Q: What does HSE06@PBE give for rock-salt strontium oxide?
A: The calculated direct gap E_g,dir is 5.095 eV.
Experiment gives it a smallest direct gap of 5.79 eV (at X, at an unstated temperature, by optical measurements, on a single crystal).

Q: What does HSE06@PBE give for w-boron nitride [#186] (under biaxial strain of +1.6% in the (11-20) plane, other dimensions fixed)?
A: The calculated direct gap E_g,dir is 9.761 eV.
Experiment gives BN (hexagonal (h-BN), P63/mmc) a smallest direct gap of 6.45 eV (film, doped, 300 K, photocurrent excitation spectroscopy).

Q: What does HSE06@PBE give for β-cristobalite SiO2 [I-42d]?
A: The calculated direct gap E_g,dir is 7.724 eV.
In experiments on SiO2 (P42/mnm), the optical gap is 8.75 eV (single crystal, 290 K, optical absorption threshold).

Task: estimate the HSE06 result for zinc-blende AlP [F-43m] (at 2 GPa).
Answer: calculated direct gap E_g,dir 4.444 eV
In experiments on AlP (zincblende, F-43m) at ambient pressure, the smallest direct gap is 3.63 eV (at zone centre, extrapolated to 0 K).

Q: What does PBE give for ZnO (zinc oxide) (under 2 GPa pressure)?
A: The calculated direct gap E_g,dir is 0.741 eV.
In experiments on ZnO (P63mc) at ambient pressure, the band gap is 3.2 eV (300 K).

Task: estimate the PBEsol result for cooperite (platinum(II) sulfide) (under 6 GPa pressure).
Answer: calculated direct gap E_g,dir 0.615 eV
As measured, PtS (P42/mmc) at ambient pressure has an optical gap of 0.8 eV (298 K).

Q: What does HSEsol give for CaMg₂As₂ (calcium magnesium arsenide) [#164]?
A: The calculated direct gap E_g,dir is 2.362 eV.

Q: What does HSE06 give for rock-salt SrSe [Fm-3m]?
A: The calculated direct gap E_g,dir is 3.687 eV.
In experiments on it, the smallest direct gap is 4.47 eV (NaCl type, single crystal, 2 K, direct gap at X point).

Q: What does PW91 give for Bi₂O₂Se (bismuth oxyselenide) [#139] (+0.75% equibiaxial strain in (001))?
A: The calculated direct gap E_g,dir is 1.401 eV.

Q: What does PBE0 give for Sc₂InN₃ (scandium indium nitride) [#139]?
A: The calculated direct gap E_g,dir is 2.331 eV.

Task: estimate the HSE06 result for rutile GeO2 [P42/mnm] (started as rutile).
Answer: calculated direct gap E_g,dir 3.560 eV
Experiment gives it an optical gap of 5.35 eV (rutile, direct-allowed transition).

Q: What does HSE06@PBE give for MgHgZnTe3 [P3m1]?
A: The calculated direct gap E_g,dir is 1.250 eV.

Task: estimate the PBE0@PBE result for ordered ZnSe₀.₅Te₀.₅ [#115].
Answer: calculated direct gap E_g,dir 2.599 eV
In the lab, ZnSe0.5Te0.5 (alloy, F-43m) shows a band gap of 2.12 eV.

Q: What does PBEsol give for Al3P2Sb [Imm2] (on the lattice of Al3P2As)?
A: The calculated direct gap E_g,dir is 0.330 eV.

Q: What does GW (G0W0@PBE) give for zinc-blende beryllium sulfide [#216] (uniaxial strain ∥ [111]: +1.6%)?
A: The calculated direct gap E_g,dir is 7.109 eV.

Q: What does HSE06 give for Mg₂Si (magnesium silicide) [#225] (uniaxial strain ∥ [001]: -3%) (remark: doubtful: the step to a band edge, which was taken from another method's bands, may not hold here)?
A: The calculated direct gap E_g,dir is 2.604 eV.
As measured, unstrained Mg2Si (antifluorite, Fm-3m) has a smallest direct gap of 2.27 eV (E0 transition at k = 0, tentative assignment, electroreflectance).